Computed values

W2CoPt (Pmmm), lattice parameters set to W2IrPt values by MACE-MPA-0 (machine-learned potential) → bulk modulus 195 GPa
FeB2 (Pmmn) by optPBE-vdW → density of states within about 0.2 eV of the Fermi level 0.315 states/eV per atom
ZrCu2Ni2In (P-4m2) by DFT (PBEsol) → volume 14 Å³ per atom
TiPtNi2Al4 (R3m) by DFT (r2SCAN) → lattice constant a 4.167 Å, lattice constant c 21.77 Å, density 7.128 g/cm³, mean distance to the nearest neighbour 2.488 Å
Hf3Cu (P4/mmm) by DFT (PBEsol) → bulk modulus 124 GPa
ordered Mg0.5Hg0.5SnSb2 (I-4) by HISS → electron effective mass 0.03 electron masses
Sr2Cu2ZnO2S2 (I4/mmm) by DFT (PBEsol) → volume 15 Å³ per atom
HgAs2 (Pna21) by DFT (PBEsol) (remark: doubtful: two programs disagree under PBEsol) → hole mass (harmonic mean over directions) 0.476 m_e
Sc3VIr4 (R-3m) by DFT (r2SCAN) → volume 16 Å³ per atom
LaAgAuGa2 (P4/nmm) by rVV10 (remark: without LO-TO splitting) → highest zone-center phonon 204 cm⁻¹
MgB2GeO6 (R-3), shear strain of +1.5% between the [1-100] and [0001] directions by DD-r²SCANH → calculated band gap 8.4 eV
CaMg (Pm-3m) by DFT (r2SCAN) → density 1.706 g/cm³, mean distance to the nearest neighbour 3.440 Å, lattice constant a 3.972 Å, mean distance from the Mg site to its 8 nearest neighbours 3.440 Å
Sc2CoGa (P4/mmm) by DFT (PBEsol) → formation energy -0.5 eV per atom
AgS2TaO7 (Cmcm), (100) biaxial strain, ε = -1.6% by r²SCAN+D3(BJ) → hole mass (harmonic mean over directions) 3.265 m_e
Al4N3Sb (P-4m2) by DFT (PBEsol) → volume 14 Å³ per atom
HfV2SiC4 (P3m1) by PET-OMAD-S (machine-learned potential) → elastic constant C44 76.88 GPa, Poisson's ratio (Hill average) 0.322, longitudinal speed of sound in a polycrystal 6.659 km/s, transverse speed of sound in a polycrystal 3.412 km/s, elastic Debye temperature 499.0 K
pyrochlore PbSnO3, P = 2 GPa by r²SCAN+SOC → volume 15 Å³ per atom; vs measured: PbSnO3 (Fd-3m) at ambient pressure: volume 15.39 Å³/atom (diffraction)
CN (Pnnm) by GW (G0W0 from r²SCAN) → calculated band gap 5.8 eV
C6H10Cl4N4Pt (P-1) by rVV10 → formation energy -0.3 eV per atom
Ba3GeO (Pm-3m) by DFT (LDA) → shear modulus (Hill average) 28.67 GPa, Young's modulus (Hill average) 71.36 GPa, elastic constant C11 95.26 GPa, elastic constant C12 22.21 GPa, elastic constant C44 24.37 GPa, Poisson's ratio (Hill average) 0.245
Ca5MgTe5S (Cm), (100) biaxial strain, ε = +1.5% by hybrid DFT (HSE06) → lattice constant a 7.596 Å, lattice constant b 13.33 Å, lattice constant c 7.748 Å, density 4.051 g/cm³, mean distance to the nearest neighbour 2.959 Å, shortest distance from Ca to its first shell of neighbours 2.960 Å
Y4TiSb5 (I4/m) by DFT (r2SCAN) → density 5.966 g/cm³, mean distance to the nearest neighbour 2.958 Å, lattice constant a 9.601 Å, lattice constant c 6.113 Å, mean distance from the Ti site to its 6 nearest neighbours 2.939 Å
V4Cr (R-3m), ε_[0001] = -3%, uniaxial by DFT (r2SCAN) → calculated band gap 0.0 eV
MnRhNiAl (Pmmm) by DFT (LDA) → formation energy -0.4 eV per atom
KGaS2 (I-42d) by DFT (LDA) → formation energy -1.1 eV per atom
In6N5As (P31m), -1.6% uniaxial strain along [11-20] by GFN1-xTB (tight binding) → volume 18 Å³ per atom
N (R-3c) by rev-vdW-DF2 (remark: doubtful: two programs disagree under rev-vdW-DF2) → volume 21 Å³ per atom
BeAg2TiTe4 (Ama2) by PET-MAD-S 1.6 (machine-learned potential) (remark: without LO-TO splitting) → highest zone-center phonon 404 cm⁻¹
4H-ZnS, ε_[0001] = -1%, uniaxial by DFT (PBEsol) → energy relative to the unstrained cell 0.808 meV/atom, uniaxial stress, positive in tension -1.212 GPa
Ca2SbI (P3m1) by DFT (PBEsol) → density 3.617 g/cm³, mean distance to the nearest neighbour 3.079 Å, lattice constant a 4.656 Å, lattice constant c 8.042 Å, mean distance from the Sb site to its 6 nearest neighbours 3.084 Å
RhPtAl2 (Fm-3m), lattice parameters set to RhNiAl2 values by rSCAN → density of states within about 0.2 eV of the Fermi level 0.577 states/eV per atom, mean Fermi velocity 5.241 10⁵ m/s
AuCl3 (P21/c), +0.5% biaxial strain in the (001) plane by HSE06+D3 → calculated band gap 2.6 eV